{"formula": "HfMoS4", "sg": "R3m", "xc": "PBEsol+DMFT", "largest screened d-shell local moment in the paramagnetic phase [Bohr magnetons]": 0.000, "maximum instantaneous local moment of a d shell [Bohr magnetons]": 1.757, "quasiparticle mass renormalization": 1.018}
{"formula": "MgAs₂", "sg": "I4₁22", "case": "+5.4% shear strain between [110] and [001]", "xc": "DSH", "calculated VBM–CBM gap [eV]": 1.50}
{"formula": "BaMg2AgSi", "sg": "I4mm", "xc": "DFT-LDA", "N(E) within ~0.2 eV of E_F [states/eV per atom]": 0.435}
{"formula": "BeCdZn₃Se₅", "sg": "Imm2", "xc": "optPBE-vdW", "average electron effective mass [m0]": 0.11}
{"formula": "Mg₂CdZn₂Te₅", "sg": "R3m", "xc": "DD-RSH-CAM+SOC", "calculated VBM–CBM gap [eV]": 2.20}
{"formula": "Ti₂VSi₃", "sg": "Amm2", "case": "at 8 GPa", "xc": "r²SCAN", "mean atomic volume [Å^3/atom]": 13.2}
{"formula": "Zn₂HgSe₂Te", "sg": "Cm", "case": "+0.75% shear strain between [100] and [010]", "xc": "HSE", "calculated VBM–CBM gap [eV]": 0.31}
{"formula": "ScHfMo4", "sg": "F-43m", "xc": "SCAN", "mean atomic volume [Å^3/atom]": 17.8}
{"formula": "GaAl3P3Sb", "sg": "Pmm2", "xc": "GGA-PBEsol", "formation energy [eV per atom]": -0.37}
{"formula": "NaP₃", "sg": "I4/mcm", "xc": "r²SCAN", "crystal density [g/cm^3]": 1.864, "mean nearest-neighbour distance [Å]": 2.288, "length of lattice vector a [Å]": 7.418, "lattice constant c [Å]": 7.505, "average Na-site bond length (8 nearest neighbors) [Å]": 3.294}
{"formula": "PtPd₆Ag", "sg": "Fm3̄m", "xc": "SevenNet-l3i5 (machine-learned potential)", "remark": "without LO-TO splitting", "maximum zone-center phonon frequency (no LO-TO splitting) [cm⁻¹]": 184}
{"formula": "MgHgS2", "sg": "Cm", "xc": "WC", "remark": "doubtful: it includes the strain energy of another functional's geometry", "formation energy [eV per atom]": -0.79}
{"formula": "Hf₂Zr₂CN₃", "sg": "P4/mmm", "xc": "r²SCAN", "formation energy [eV per atom]": -1.74}
{"formula": "Y₂TiNiCu₂Al₃", "sg": "Amm2", "xc": "GGA-PBEsol", "electron-phonon resistivity at 300 K [uOhm cm]": 83.6}
{"formula": "MgNdPtGe2", "sg": "I-4m2", "xc": "PET-OMat-S (machine-learned potential)", "bulk modulus B [GPa]": 92}
{"formula": "Ti₂TaMo₃", "sg": "Cmm2", "xc": "EAM (force field)", "bulk modulus B [GPa]": 184}
{"formula": "Hf3C2N", "sg": "P-3m1", "xc": "rVV10", "mean atomic volume [Å^3/atom]": 12.5}
{"formula": "montroydite (mercuric oxide)", "sg": "Pnma", "xc": "HSE06+D3", "lowest ω_opt(Γ) (< 0 if imaginary) [cm⁻¹]": 36.52}
{"formula": "Cs2Rb2TeHI", "sg": "Imm2", "xc": "r²SCAN+D3(BJ)", "remark": "doubtful: it includes the strain energy of another functional's geometry", "excess enthalpy over a mechanical mixture of I4mm Cs₄TeHI and I4mm Rb₄TeHI [meV atom⁻¹]": 8.163}
{"formula": "YCuW2O8", "sg": "P-1", "xc": "HSE", "calculated VBM–CBM gap [eV]": 2.57}
{"formula": "ordered Hg₀.₇₅Zn₀.₂₅Te", "sg": "Pm", "case": "-2.4% uniaxial strain along [100]", "xc": "GGA-PBEsol", "lowest ω_opt(Γ) (< 0 if imaginary) [cm⁻¹]": 14.11}
{"formula": "CdHgSTe", "sg": "Cm", "case": "+1.2% shear strain between [010] and [001]", "xc": "GGA-PBEsol", "ΔE vs. the undeformed cell [meV atom⁻¹]": 0.209, "τ [GPa]": 0.190}
{"formula": "Ca₂MgS₃", "sg": "Immm", "xc": "r²SCANh", "calculated E_g^dir [eV]": 4.303}
{"formula": "Ba₂AlTaO₆ (barium aluminum tantalate)", "sg": "Fm3̄m", "case": "+1.5% uniaxial strain along [001]", "xc": "GGA-PBEsol", "mean atomic volume [Å^3/atom]": 12.6}
{"formula": "Hf₂TiAl", "sg": "Fm3̄m", "xc": "GGA-PBEsol", "second-order elastic constant C12 [GPa]": 108.2, "second-order elastic constant C44 [GPa]": 65.01, "highest spin moment of any atom [Bohr magnetons]": 1.139, "VRH Poisson's ratio": 0.388}
{"formula": "Ti₂V₂NiZn", "sg": "I4̄m2", "xc": "r²SCAN", "crystal density [g/cm^3]": 6.336, "mean nearest-neighbour distance [Å]": 2.567, "length of lattice vector a [Å]": 4.277, "lattice constant c [Å]": 18.44, "average distance between Ti and its 12 nearest neighbours [Å]": 2.764, "average distance between V and its 12 nearest neighbours [Å]": 2.759}
{"formula": "TiB₃", "sg": "C2/m", "xc": "HSE", "calculated VBM–CBM gap [eV]": 0.00}
{"formula": "Ag (silver)", "sg": "Fm3̄m", "case": "+3% biaxial strain in the (111) plane, other dimensions held", "xc": "GGA-PBEsol", "phonon-induced electrical resistivity parallel to the basal plane at 300 K [uOhm cm]": 2.154, "c-axis resistivity due to electron-phonon scattering at 300 K [uOhm cm]": 2.045, "e-ph coupling constant": 0.157, "electronic MFP λ_e (T = 300 K) [nm]": 42.16, "experimental value": "unstrained Ag (Fm-3m): resistivity = 1.59 μΩ cm (bulk), resistivity = 1.62 μΩ cm (300 K, conductivity), electron–phonon coupling constant = 0.1 (empirical, from tunnelling, Tc and specific heat)"}
{"formula": "L12 Mn3Ge", "sg": "Pm-3m", "case": "-2.4% uniaxial strain along [001]", "xc": "r²SCAN+SOC", "N(E) within ~0.2 eV of E_F [states/eV per atom]": 0.612, "highest spin moment of any atom [Bohr magnetons]": 3.186, "maximum absolute site-resolved orbital moment m_orb [Bohr magnetons]": 0.003, "experimental value": "unstrained Mn3Ge (Pm-3m): ordered moment = 0.87 μB (powder, for Mn, saturation magnetisation per Mn)"}
{"formula": "ZrAg2", "sg": "I4/mmm", "case": "on the lattice of YAg2", "xc": "GGA-PBEsol", "lowest ω_opt(Γ) (< 0 if imaginary) [cm⁻¹]": 102.8}
{"formula": "MgGeP2", "sg": "P-4m2", "case": "-1% uniaxial strain along [100]", "xc": "r²SCAN", "mean atomic volume [Å^3/atom]": 21.8}
{"formula": "Cu2ZnGeTe4", "sg": "I-42m", "xc": "BEEF-vdW", "mean atomic volume [Å^3/atom]": 28.9}